First-principles data

Task: estimate the r²SCAN result for SrCaPd2Zn (space group Imm2, orthorhombic).
Answer: volume per atom 22.6 Å3/atom

Q: What does r2SCAN+rVV10 give for BaMgGeS4 (space group P2_1/m, monoclinic)?
A: The volume per atom is 24.1 Å3/atom.

Q: What does r²SCAN give for SrMgPt2Sn (space group I-4m2, tetragonal)?
A: The volume per atom is 22.2 Å3/atom.

Q: What does r2SCAN+rVV10 give for C3H16As2N2O8 (space group C2/c, monoclinic)?
A: The volume per atom is 8.3 Å3/atom.
As measured, it has a volume of 8.55 Å³/atom (293 K, diffraction).

Task: estimate the r²SCAN result for V2Ru5AlB2 (space group P4/mbm, tetragonal).
Answer: volume per atom 12.0 Å3/atom

Q: What does r²SCAN give for Ca3WO6 (space group C2/m, monoclinic)?
A: The volume per atom is 13.1 Å3/atom.
As measured, Ca3WO6 (P21/c) has a volume of 12.91 Å³/atom (diffraction).

Q: What does r2SCAN+rVV10 give for C12H12BiI3N2 (space group P-1, triclinic)?
A: The volume per atom is 14.4 Å3/atom.

Task: estimate the r²SCAN result for ZrNi5B2 (space group Immm).
Answer: volume per atom 10.4 Å3/atom

Q: What does r2SCAN+rVV10 give for C14H16N2O2 (space group P21)?
A: The volume per atom is 8.8 Å3/atom.

Task: estimate the r²SCAN result for NiZn2In (space group Cmcm, orthorhombic).
Answer: volume per atom 15.7 Å3/atom

Task: estimate the r2SCAN+U+rVV10 result for KAgCo2Cl6 (space group C2/c, monoclinic).
Answer: volume per atom 24.9 Å3/atom

Q: What does r²SCAN give for Zr2Rh3Zn2 (space group C2/m, monoclinic)?
A: The volume per atom is 16.3 Å3/atom.

Task: estimate the r²SCAN result for ScNbP (space group Pnma, orthorhombic).
Answer: volume per atom 17.1 Å3/atom

Task: estimate the r²SCAN result for Ba4Ag3Au (space group Pm, monoclinic).
Answer: volume per atom 35.4 Å3/atom

Q: What does r²SCAN give for Ba4YNb3O12 (space group Im-3m, cubic)?
A: The volume per atom is 14.5 Å3/atom.

Q: What does r²SCAN give for Np(BF4)3 (space group P6_3/m, hexagonal)?
A: The volume per atom is 13.0 Å3/atom.

Q: What does r2SCAN+rVV10 give for PdGeSeS2 (space group C2/m, monoclinic)?
A: The volume per atom is 22.4 Å3/atom.

Task: estimate the r²SCAN result for TiV5Ir2 (space group P-4m2).
Answer: volume per atom 13.8 Å3/atom

Task: estimate the r²SCAN result for Na3NpTi2S6 (space group C2/m, monoclinic).
Answer: volume per atom 20.2 Å3/atom

Q: What does r²SCAN give for Y(HF)(BF4)2F (space group P2_1/m, monoclinic)?
A: The volume per atom is 11.1 Å3/atom.

Task: estimate the r²SCAN result for La2Rh4GeP3 (space group P-4m2, tetragonal).
Answer: volume per atom 17.3 Å3/atom

Q: What does r²SCAN give for CuV2Se4 (space group Fd-3m, cubic)?
A: The volume per atom is 20.1 Å3/atom.

Q: What does r2SCAN+rVV10 give for ThTe2Cl2 (space group C2/m, monoclinic)?
A: The volume per atom is 31.8 Å3/atom.

Task: estimate the r²SCAN result for TaCu2Zn3 (space group P4/mmm, tetragonal).
Answer: volume per atom 13.5 Å3/atom